Computed values

| Crystal | Space group | Case | Method | Remark | Result | experiment |
|---|---|---|---|---|---|---|
| Fe2 Si1 Zr1 | Fm-3m, cubic | - | LDA (VWN) | - | calculated largest eigenvalue gap in the neighborhood of the Fermi level 0.236 eV; calculated energy separation between the highest filled and lowest empty states 0.236 eV | - |
| CsK2Cl3 | Immm | - | PET-MAD-S 1.6 (machine-learned potential) | - | modulus of rigidity (Hill average) 9.34 GPa; aggregate Young's modulus Y (VRH) 23.52 GPa; Poisson's ratio (Voigt–Reuss–Hill average) 0.259; polycrystalline P-wave velocity 3.388 km s⁻¹; polycrystalline transverse sound velocity 1.933 km s⁻¹; Debye characteristic temperature from elastic data 195.3 K | - |
| Nb5Pd2 | I4/mmm | (100) surface, 4.9 Å film | r2SCAN+SOC | doubtful: it includes the strain energy of another functional's geometry | E_surf 2.39 J m⁻² | - |
| Cr1 Rh1 | P4/mmm, tetragonal | (110) surface, slab thickness = 7.4 Å | r2SCAN | - | work function φ 4.47 eV | - |
| Ge4 Hf1 Sc1 | Amm2, orthorhombic | (010) surface, slab thickness = 7.6 Å | r2SCAN | - | density of states within about 0.2 eV of the Fermi energy 0.627 states/eV per atom | - |
| tin ditelluride | P-3m1, trigonal | neutral point defect Sn_Te, Te-rich limit, 27-atom supercell | rev-vdW-DF2 | - | energy of formation 0.71 eV | - |
| L12 MnNi3 | Pm-3m | Pt substituting for Ni, 1 in 24 | HSE06 | - | density of states within about 0.4 eV of the Fermi energy 0.373 states/eV per atom; spin polarization ratio near the Fermi energy -39.53 %; total spin magnetic moment of the cell 46.87 μB; maximum spin magnetic moment on a single atom 3.973 μB | - |
| Ni1 Ru5 | R32, rhombohedral | (10-10) surface, slab thickness = 8.0 Å | BEEF-vdW | doubtful: it includes the strain energy of another functional's geometry | E_surf 3.13 J m⁻² | - |
| Al2 Cu1 Pd1 | P4/mmm, tetragonal | point defect Pt_Cu, 1 out of 8 | PET-OMat-S (machine-learned potential) | - | ΔE_sub -1.64 eV | - |
| In1 Rh2 Ta2 | - | (001) film, approximately 8 Å thick, indexed in the unit cell of the ordered structure | PBEsol+SOC | - | work function φ 4.54 eV | - |
| Ga1 N4 P1 Zn2 | I-4, tetragonal | (100) surface, slab thickness = 6.7 Å | HSE06 | doubtful: it includes the strain energy of another functional's geometry | E_surf 3.01 J m⁻² | - |
| Ag1 In1 Se1 Te1 | I2_12_12_1, orthorhombic | - | SOGGA | - | Debye characteristic temperature from elastic data 164.0 K | - |
| HfTiNiSi3 | Amm2 | - | optB86b-vdW | doubtful: it includes the strain energy of another functional's geometry | E_form -0.51 eV atom⁻¹ | - |
| ordered AlP0.5As0.5 | P-6m2, hexagonal | point defect Ge_As, 1 out of 9 | PBEsol | - | ΔE_sub 1.00 eV | - |
| C6 Hf1 Ta5 | P4/mmm, tetragonal | neutral point defect V_Ta (site 1 of 3), pure-element reservoirs, 48-atom supercell | HSE06 | doubtful: it includes the strain energy of another functional's geometry | energy of formation 4.57 eV | - |
| Al2CS | I-42d | Cl substituting for S, 1 in 10 | r2SCAN-L | - | calculated largest eigenvalue gap in the neighborhood of the Fermi level 1.969 eV; calculated energy separation between the highest filled and lowest empty states 0.000 eV | - |
| Pt2Ag | P21/m | (100) surface, 8.1 Å film | r2SCAN | - | E_surf 1.43 J m⁻² | - |
| Co1 Mo2 Ru1 Ta4 | R-3m, rhombohedral | - | r2SCAN | - | density of states within about 0.4 eV of the Fermi energy 0.402 states/eV per atom; spin polarization ratio near the Fermi energy 26.92 %; maximum spin magnetic moment on a single atom 1.529 μB | - |
| RuNi4Al5 | P4/m | (101) surface, 10.7 Å film | MACE-MPA-0 (machine-learned potential) | - | E_surf 2.17 J m⁻² | - |
| Cr3MoFe2 | Amm2 | - | r2SCAN | doubtful | density of states within about 0.4 eV of the Fermi energy 0.651 states/eV per atom; spin polarization ratio near the Fermi energy -10.60 %; maximum spin magnetic moment on a single atom 2.713 μB | - |
| Cr1 Mg3 Pt12 | P4/mmm, tetragonal | point defect Co_Pt (site 3 of 5), 1 out of 24 | PBEsol | - | density of states within about 0.4 eV of the Fermi energy 0.868 states/eV per atom; spin polarization ratio near the Fermi energy 8.60 %; total spin magnetic moment of the cell 5.862 μB; maximum spin magnetic moment on a single atom 2.248 μB | - |
| MnFe2Ni | P-6m2 | neutral Fe-on-Ni antisite, 36-atom cell | r2SCAN | doubtful: two programs disagree under PBEsol | total spin magnetic moment of the cell 91.03 μB | - |
| cadmium sulphide | R3m, rhombohedral | (11-20) surface, slab thickness = 8.2 Å | Stillinger-Weber (force field) | - | E_surf 0.92 J m⁻² | - |
| Ge3 Ta2 Zr3 | P6_3/mcm, hexagonal | - | r2SCAN+rVV10 | - | density of states within about 0.4 eV of the Fermi energy 0.541 states/eV per atom | - |
| CoPd | - | (0001) film, about 8 Å thick ({111} on the underlying cubic axes) | HSE06 | doubtful: the run may have ended in a false, metastable or unconverged electronic or spin state | density of states within about 0.2 eV of the Fermi energy 0.237 states/eV per atom; spin polarization ratio near the Fermi energy -10.37 %; maximum spin magnetic moment on a single atom 2.276 μB | - |
| Al1 Co1 Ir1 Ti1 | P4mm, tetragonal | (110) surface, slab thickness = 4.3 Å | r2SCAN | - | density of states within about 0.2 eV of the Fermi energy 0.719 states/eV per atom | - |
| SC16 GaAs | Pa-3 | Br substituting for As, 1 in 16 | PET-OMat-S+D3(BJ) (machine-learned potential) | - | ΔE_sub -0.02 eV | - |
| cubic cesium lead tribromide | - | - | SCAN | - | harmonic average of the effective mass of holes over crystal directions 0.178 m_e | CsPbBr3 (Pnma): hole mass = 0.26 m_e (angle-resolved photoelectron spectroscopy) |
| B1 Mg2 Ni3 | R-3m, rhombohedral | neutral point defect Mg_Ni, 24-atom simulation cell | r2SCAN | - | density of states within about 0.4 eV of the Fermi energy 0.419 states/eV per atom | - |
| RuRh2NiAl4 | P4mm | (110) surface, 10.5 Å film | r2SCAN+rVV10 | - | E_surf 2.37 J m⁻² | - |
| Cr3 Hf2 Mn1 | R-3m, rhombohedral | neutral point defect V_Hf, 24-atom simulation cell | r2SCAN | - | average outward displacement of the defect's nearest neighbors -0.021 Å; greatest distance moved by any host atom 0.132 Å | - |
| ordered HfGe0.5Si0.5O4 | Cmm2, orthorhombic | point defect In_Si, 1 out of 4 | HSE06 | - | calculated largest eigenvalue gap in the neighborhood of the Fermi level 4.363 eV; calculated energy separation between the highest filled and lowest empty states 0.000 eV | - |